DFT results

As2CaP (P-1, no. 2), temperature: 300 | r2SCAN+rVV10 (remark: without scattering by electrons) | r2SCAN Boltzmann-transport lattice thermal conductivity κl along the best-conducting direction at room temperature: 4.75 W/mK | κL (avg., isotopically pure, 300 K, r2SCAN-BTE): 3.14 W/mK | a-axis lattice thermal conductivity at room temperature (r2SCAN, phonon BTE): 2.29 W/mK | component of the lattice thermal conductivity tensor along b at room temperature (DFT-r2SCAN, BTE): 2.63 W/mK | c-axis phonon thermal conductivity κph at room temperature (Boltzmann transport equation, r²SCAN meta-GGA): 4.73 W/mK
zincblende indium antimonide, temperature: 300 | r2SCAN+rVV10 | r2SCAN Boltzmann-transport lattice thermal conductivity κl along the best-conducting direction at room temperature: 15.75 W/mK | κL (avg., isotopically pure, 300 K, r2SCAN-BTE): 15.87 W/mK | relative weight of four-phonon processes in the scattering of heat-conducting phonons at room temperature (r2SCAN Boltzmann transport): 24.0 % | phonon MFP at 50% of cumulative κL at room temperature from the Boltzmann transport equation with r2SCAN: 343.0 nm | a-axis lattice thermal conductivity at room temperature (r2SCAN, phonon BTE): 15.75 W/mK | component of the lattice thermal conductivity tensor along b at room temperature (DFT-r2SCAN, BTE): 15.75 W/mK; vs expt.: thermal conductivity 16.5 W/(m K) (300 K)
In2STe2 (Cc, no. 9), temperature: 300 | r2SCAN+rVV10 | r2SCAN Boltzmann-transport lattice thermal conductivity κl along the best-conducting direction at room temperature: 2.92 W/mK | κL (avg., isotopically pure, 300 K, r2SCAN-BTE): 2.29 W/mK | relative weight of four-phonon processes in the scattering of heat-conducting phonons at room temperature (r2SCAN Boltzmann transport): 14.1 % | phonon MFP at 50% of cumulative κL at room temperature from the Boltzmann transport equation with r2SCAN: 55.9 nm | a-axis lattice thermal conductivity at room temperature (r2SCAN, phonon BTE): 2.61 W/mK | component of the lattice thermal conductivity tensor along b at room temperature (DFT-r2SCAN, BTE): 1.73 W/mK
O8SnZr3 (P2, no. 3), temperature: 300 | r2SCAN | r2SCAN Boltzmann-transport lattice thermal conductivity κl along the best-conducting direction at room temperature: 9.43 W/mK | κL (avg., isotopically pure, 300 K, r2SCAN-BTE): 7.89 W/mK | relative weight of four-phonon processes in the scattering of heat-conducting phonons at room temperature (r2SCAN Boltzmann transport): 3.0 % | phonon MFP at 50% of cumulative κL at room temperature from the Boltzmann transport equation with r2SCAN: 27.5 nm | a-axis lattice thermal conductivity at room temperature (r2SCAN, phonon BTE): 9.33 W/mK | component of the lattice thermal conductivity tensor along b at room temperature (DFT-r2SCAN, BTE): 5.88 W/mK
HgMg2Te3 (Imm2, no. 44), temperature: 300, grain: 20 | r2SCAN+rVV10 | r2SCAN Boltzmann-transport lattice thermal conductivity κl along the best-conducting direction at room temperature: 2.04 W/mK | κL (avg., isotopically pure, 300 K, r2SCAN-BTE): 1.67 W/mK | relative weight of four-phonon processes in the scattering of heat-conducting phonons at room temperature (r2SCAN Boltzmann transport): 28.8 % | phonon MFP at 50% of cumulative κL at room temperature from the Boltzmann transport equation with r2SCAN: 72.5 nm | a-axis lattice thermal conductivity at room temperature (r2SCAN, phonon BTE): 2.04 W/mK | component of the lattice thermal conductivity tensor along b at room temperature (DFT-r2SCAN, BTE): 1.40 W/mK
BaCaMgP2 (P3m1), temperature: 300 | r2SCAN | r2SCAN Boltzmann-transport lattice thermal conductivity κl along the best-conducting direction at room temperature: 2.84 W/mK | κL (avg., isotopically pure, 300 K, r2SCAN-BTE): 2.75 W/mK | relative weight of four-phonon processes in the scattering of heat-conducting phonons at room temperature (r2SCAN Boltzmann transport): 5.1 % | phonon MFP at 50% of cumulative κL at room temperature from the Boltzmann transport equation with r2SCAN: 38.0 nm | a-axis lattice thermal conductivity at room temperature (r2SCAN, phonon BTE): 2.84 W/mK | component of the lattice thermal conductivity tensor along b at room temperature (DFT-r2SCAN, BTE): 2.84 W/mK
chalcopyrite copper aluminum disulfide | r2SCAN+rVV10 | r2SCAN Boltzmann-transport lattice thermal conductivity κl along the best-conducting direction at room temperature: 7.71 W/mK
La2N3W (C2/c, no. 15), temperature: 300 | r2SCAN (remark: without scattering by electrons; metallic, and in good metals electrons carry most of the heat; the lattice part leaves out scattering by electrons, so may be too high) | r2SCAN Boltzmann-transport lattice thermal conductivity κl along the best-conducting direction at room temperature: 6.52 W/mK | κL (avg., isotopically pure, 300 K, r2SCAN-BTE): 6.08 W/mK | a-axis lattice thermal conductivity at room temperature (r2SCAN, phonon BTE): 6.39 W/mK | component of the lattice thermal conductivity tensor along b at room temperature (DFT-r2SCAN, BTE): 6.21 W/mK | c-axis phonon thermal conductivity κph at room temperature (Boltzmann transport equation, r²SCAN meta-GGA): 5.56 W/mK